RbCuPdSe<sub>5</sub> (space group P2<sub>1</sub>/m) by AMSET (r2SCAN's bands fitted to HSE06's, with spin-orbit coupling) => mobility with 10¹⁹ electrons per cm³ at 300 K by AMSET 19 cm²/(V s), rate at which polar phonons scatter electrons in the pure crystal at 300 K 122.3 per ps, share of polar phonons in the pure crystal's scattering of electrons at 300 K 99 %
Na<sub>4</sub>H<sub>3</sub>(OH) (space group R3m) by rev-vdW-DF2 => volume 13 Å³ per atom
Mg3NiPt2Sn3 (space group Imm2) by DFT (r2SCAN) => energy of formation -0.6 eV per atom
CsMgTaO<sub>4</sub> (space group Pna2<sub>1</sub>) by hybrid DFT (HSE06) => computed least direct gap 5.82 eV
NaGaS (space group C2/m) by DFT (r2SCAN) => density 3.17 g/cm³, cohesive energy 3.19 eV/atom
Ta<sub>3</sub>B<sub>2</sub> (space group P4/mbm) by DFT (r2SCAN) => density 14.91 g/cm³, energy above competing phases -32 meV/atom, cohesive energy 7.99 eV/atom, states at Fermi level 0.24 per eV per atom [expt.: density = 15.01 g/cm³ (D5a, tetragonal)]
LiSbO<sub>3</sub> (space group Pnna) by DFT (r2SCAN) => static permittivity 12
Cu<sub>3</sub>AsS<sub>4</sub> (space group Pmn2<sub>1</sub>) by DFT (r2SCAN) => volume 18 Å³ per atom [expt.: volume = 18.27 Å³/atom (diffraction)]
L-SbOF by the Bethe-Salpeter equation (on r2SCAN's bands) => binding energy of the lowest singlet exciton by the Bethe-Salpeter equation 0.501 eV, height of the lowest singlet exciton above the lowest triplet 574.1 meV
1T-ZrTe<sub>2</sub> (space group P-3m1) by r2SCAN+D4 => energy of formation -1.1 eV per atom [expt.: formation enthalpy = -294.1 kJ/mol, or -1.016 eV/atom (powder, 298.15 K, fluorine combustion calorimetry)]
ScBeB (space group P6<sub>3</sub>/mmc) by DFT (r2SCAN) => share of sunlight that a flat surface absorbs 41 %, plasmonic quality −ε1/ε2 at 250 nm 0.00, reflectance at 250 nm 32 %, transmittance of daylight through a film 10 nm thick 32 %, contrast of the reflectance between polarisations at 250 nm 17 points, ratio of the second-greatest to the greatest of the three principal plasma energies 0.89
Rb<sub>2</sub>Si<sub>2</sub>O<sub>5</sub> (space group C2/c) by r2SCAN+rVV10 => energy of formation -2.8 eV per atom [expt.: Rb2Si2O5 (phase not stated): formation enthalpy = -587.5 kcal/mol (298 K)]